Simulation summary

SevenNet-l3i5 (machine-learned potential) gives CsCl-type AlFe (remark: without LO-TO splitting) a maximum zone-center phonon frequency (no LO-TO splitting) of 338 cm-1.

PW91 predicts that orthorhombic CrInO3 [#33] has a conduction-band effective mass of 0.34 m0.

PBE+U gives cuprite Cu2O a lowest Γ-point phonon frequency excluding acoustic modes (imaginary reported as negative) of 57.78 cm-1.

GLLB-SC gives rhombohedral AlInO3 [#146] (+2.25% (0001) biaxial strain, out-of-plane dimension fixed) (remark: doubtful) a hole effective mass (harmonic mean over directions) of 2.919 m0.

BLYP predicts that rhombohedral CrFe3O6 [#146] has an average volume per atom of 10.4 Å^3/atom.

r2SCAN meta-GGA predicts that a free-standing 2D crystal of GaSbSeTe2 (remark: doubtful) has an E_vac − E_CBM of 5.12 eV.

DFT-LDA gives SrHF [F-43m] a ΔE_f of -2.44 eV atom⁻¹.

Experiment gives O2Zr (phase not stated) a band gap of 5.8 eV (gate oxide). HSE06@PBE gives rutile-type O2Zr a calculated energy gap of 5.61 eV.

DFT (PBEsol) gives rhombohedral AlBi2FeO6 [#146] (remark: doubtful) a hole effective mass (harmonic mean over directions) of 4.591 m0.

In the lab, O2Sn (P42/mnm) shows a longitudinal speed of sound of 7.05 km/s and a Debye temperature of 570 K. In the lab, O2Sn (rutile, P42/mnm) shows a transverse speed of sound of 3.818 km/s (298 K, Hill average from single-crystal constants, ultrasonic pulse). rigid-ion Morse (force field) predicts that pyrite-type O2Sn [#205] has a polycrystalline P-wave velocity of 7.319 km s⁻¹, a S-wave velocity of the polycrystalline material of 4.148 km s⁻¹ and a Debye temperature derived from elastic moduli of 615.4 K.

HSE06@PBE gives CsKSnCl6 [F-43m] a calculated direct gap E_g,dir of 3.848 eV.

PET-OMat-S (machine-learned potential) gives tetragonal As4Cd2GePb [#82] (remark: without LO-TO splitting) a maximum zone-center phonon frequency (no LO-TO splitting) of 231 cm-1.